Calculated properties

r²SCAN predicts that AlMgAgF6 (P42/mmc, no. 131) has a volume of 12 Å3/atom.
PBE gives CsCaAlF6 (F-43m) a volume of 16 Å3/atom.
r²SCAN gives Ru11Hf (P-62m, no. 189) a volume of 14 Å3/atom.
HSE06 predicts that zavaritskite (BiOF) (P4/nmm, no. 129) has a volume of 15 Å3/atom. When BiOF (P4/nmm) is measured, the volume is 14.57 Å³/atom (diffraction).